Computed values

| Formula | Space group | Case | Theory | net magnetization [μ_B/atom] | measured |
|---|---|---|---|---|---|
| BaK₂MnO₈V₂ | P-3m1, trigonal | -1% (11-20) biaxial strain | PBEsol | 0.36 | - |
| BaFeLaO₆Ta | I-4, tetragonal | - | M06-SX | 0.40 | - |
| L12 Fe₃Ge | - | ↑↑ spin arrangement | SCAN+rVV10 | 1.92 | Fe3Ge (Pm-3m): net moment = 1.65 μB/atom (by magnetisation measurements) |
| Ga₂MnO₈Sb | Cmmm, orthorhombic | 20 GPa | HSEsol | 0.17 | - |
| AlPd₁₂TiV₂ | I4/mmm, tetragonal | - | PBEsol+SOC | 0.10 | - |
| monoclinic iron(III) niobate | P2/c, monoclinic | - | PBEsol | 0.83 | - |
| Co₂NiPdPt₂ | P4mm, tetragonal | +0.75% (001) biaxial strain | AM05 | 0.92 | - |
| ordered MnRu₂Sb₀.₂₅As₀.₇₅ | Pm-3m, cubic | -2.25% axial strain in the [001] direction | r2SCAN | 1.00 | - |